compound; space group; case; theory; remark; calculated VBM–CBM gap [eV]; measured
BiSb3S6; -; two-dimensional structure, +1% uniaxial strain in its plane, at right angles to a shortest lattice vector; PBE0@PBE; -; 2.97; -
GeSb2Se4; -; two-dimensional structure; WC; doubtful: the gap is so narrow that the bands may be crossed or inverted; 0.03; -
MgCdO2; R-3m; -; HSE06@PBE; -; 2.84; -
trigonal ordered ZnS0.5Se0.5; No. 156; +1.5% biaxial strain in the (0001) plane; DFT (PBE); -; 1.36; -
Na3N; P63/mmc; -; HSE03; -; 0.00; -
SnGeO4; P-421m; -; HSE06@PBE; -; 2.78; -
rhombohedral WS2; -; -3.6% biaxial strain in the (0001) plane; GW (G₀W₀@PBEsol); -; 1.41; unstrained WS2 (3R, R3m): optical gap = 2.07 eV
orthorhombic GeSi2O6; No. 21; -; HSE06@PBE; -; 6.66; -
SnGe2SiO8; Pmmm; +0.75% biaxial strain in the (001) plane; PBE0@PBE; -; 3.70; -
HfZr2O6; C2; +1.2% uniaxial strain along [100]; DFT (PBEsol); -; 4.64; -
Mn2STe; Pm; +1.5% uniaxial strain along [100], other dimensions held; DFT (PBEsol); -; 0.24; -
AgCuSnBi; P3m1; -; LAK; -; 0.00; -
monoclinic VFeP2S6; No. 5; -; DFT (r2SCAN); -; 1.00; -
trigonal In3BN4; No. 156; -; HSE06@PBE; -; 1.22; -
orthorhombic SnSi2O6; No. 21; on the lattice of GeSi2O6; HSE06@PBE; -; 5.23; -
monoclinic HfSSe; No. 6; -; PBE0@PBE; -; 1.76; -
cuprite Cu2O; -; +1.5% biaxial strain in the (001) plane, other dimensions held; GW (G₀W₀@PBE); -; 1.28; unstrained Cu2O (cuprite, Pn-3m): band gap = 2.17 eV
monoclinic GaAl2P3; No. 8; -; DFT (PBEsol); -; 1.51; -
rhombohedral Li2Mg2CO; No. 160; at 6 GPa; PBE+D3; -; 0.00; -
sinoite (Si2N2O); -; +2% biaxial strain in the (100) plane; DFT (r2SCAN); -; 5.19; -
hexagonal ordered CaS0.5Se0.5; No. 187; -; hybrid DFT (HSE06); -; 3.63; -
tetragonal NaCuS; No. 129; -; hybrid DFT (HSE06); -; 1.66; -
GeBi2Se2Te2; -; sheet; PW91; doubtful: the gap is so narrow that the bands may be crossed or inverted; 0.11; -
tetragonal Zr2Nb3C2N3; No. 107; +3% biaxial strain in the (100) plane, other dimensions held; DFT (r2SCAN); -; 0.00; -
tetragonal MgHgZn2Te4; No. 115; -; hybrid DFT (HSE06); -; 1.45; -
orthorhombic Pt3Cd3Ge2; No. 25; on the lattice of Pt3Cd3In2; DFT (PBE); -; 0.00; -
tetragonal ordered CdS0.5Se0.5; No. 123; -; PW91; -; 0.00; -
TaAl; Cmmm; -; rev-vdW-DF2; -; 0.00; TaAl (phase not stated): band gap = 0 eV (metallic, no gap)
MnSe2O6; P21/c; -; LAK; -; 2.03; -
SnGe3Se4; C2/m; -; DFT (LDA); -; 0.00; -
monoclinic ordered Sn0.25Ge0.625Si0.125; No. 6; -; DFT (PBE); -; 0.00; -
orthorhombic Pb2HfTiO6; No. 25; +0.75% uniaxial strain along [010]; DFT (PBE); -; 2.36; -